Al₃P₂As (space group Pmn2₁); GFN1-xTB (tight binding); cell volume per atom 21.5 Å³ per atom
B2 TaRu; MS2; cell volume per atom 15.5 Å³ per atom; vs lab value: volume 16.19 Å³/atom (diffraction)